Computed values

DFT (PBEsol) predicts that Al$_{5}$IrTi$_{2}$ (C2/m) (remark: without LO-TO splitting) has a highest Γ-point phonon frequency of 401 cm-1.

PET-MAD-S 1.6 (machine-learned potential) predicts that Ag$_{3}$Zr (P4/nmm) (remark: without LO-TO splitting) has a highest Γ-point phonon frequency of 190 cm-1.

r2SCAN meta-GGA predicts that IrNiP (P4/nmm) (remark: without LO-TO splitting) has a highest Γ-point phonon frequency of 506 cm-1.

PET-OMat-S (machine-learned potential) gives C$_{4}$H$_{12}$Cl$_{2}$CoN$_{20}$ (P4nc) (at a pressure of 4 GPa) (remark: without LO-TO splitting) a highest Γ-point phonon frequency of 3496 cm-1.

DFT (PBEsol) gives CsInSe (P4/nmm) (remark: without LO-TO splitting) a highest Γ-point phonon frequency of 105 cm-1.

SevenNet-0+D3(BJ) (machine-learned potential) gives C$_{4}$H$_{2}$N$_{2}$O$_{4}$ (P2$_{1}$/c) (at a pressure of 6 GPa) (remark: without LO-TO splitting) a highest Γ-point phonon frequency of 2978 cm-1.

SevenNet-0 (machine-learned potential) gives F$_{6}$NaPdTl$_{2}$ (I4/mmm) (remark: without LO-TO splitting) a highest Γ-point phonon frequency of 434 cm-1.

EAM (force field) gives Ag$_{8}$Ni (I4/mmm) (remark: without LO-TO splitting) a highest Γ-point phonon frequency of 165 cm-1.

MACE-MPA-0 (machine-learned potential) gives Cd$_{2}$O$_{8}$Ru$_{3}$ (C2/m) (remark: without LO-TO splitting) a highest Γ-point phonon frequency of 620 cm-1.

MACE-MPA-0 (machine-learned potential) predicts that delafossite CuInO2 (R-3m) (remark: without LO-TO splitting) has a highest Γ-point phonon frequency of 581 cm-1. As measured, it has a highest zone-centre phonon of 678 cm⁻¹ (3-layer polytype, powder, Raman).

HSE06 hybrid DFT gives Cr$_{4}$MoTa$_{5}$ (P4/mmm) (remark: without LO-TO splitting) a highest Γ-point phonon frequency of 301 cm-1.

r2SCAN meta-GGA predicts that BCdMg$_{2}$N$_{3}$ (P6$_{3}$/mmc) (remark: without LO-TO splitting) has a highest Γ-point phonon frequency of 1793 cm-1.